Formula	Space group	lab value	Theory	Superconducting temperature by anisotropic Eliashberg theory in r2SCAN [K]
Zr3Ta2C5	R-3m	-	anisotropic Eliashberg theory in r2SCAN	3.7
Y3Ge5	P-62c	-	anisotropic Eliashberg theory in r2SCAN	0.0
Cu2Te2Se	P-1	-	anisotropic Eliashberg theory in r2SCAN	0.6
InTi4N3	P6_3/mmc	-	anisotropic Eliashberg theory in r2SCAN	0.0
ScPt2Si	Pnma	-	anisotropic Eliashberg theory in r2SCAN	0.0
HfZr4O	C2/c	-	anisotropic Eliashberg theory in r2SCAN	0.6
Pt3In7	Im-3m	-	anisotropic Eliashberg theory in r2SCAN	0.0
Zr8O3N2	C2/m	-	anisotropic Eliashberg theory in r2SCAN	0.0
Sc6GeS3	C2/m	-	anisotropic Eliashberg theory in r2SCAN	0.0
NbGe2	P6222	superconducting temperature 2 K (roughly, by heat capacity, on a single crystal)	anisotropic Eliashberg theory in r2SCAN	5.8
HfCu4Cd	F-43m	-	anisotropic Eliashberg theory in r2SCAN	0.0
Th2AsTe	R-3m	-	anisotropic Eliashberg theory in r2SCAN	0.4
Hf2SiAs3	P-4m2	-	anisotropic Eliashberg theory in r2SCAN	0.8
alpha-Ta2C	P-3m1	superconducting temperature 3.26 K	anisotropic Eliashberg theory in r2SCAN	0.0
CaTh3P4	Cmmm	-	anisotropic Eliashberg theory in r2SCAN	0.0
Tc2Ge	I4/mmm	-	anisotropic Eliashberg theory in r2SCAN	3.1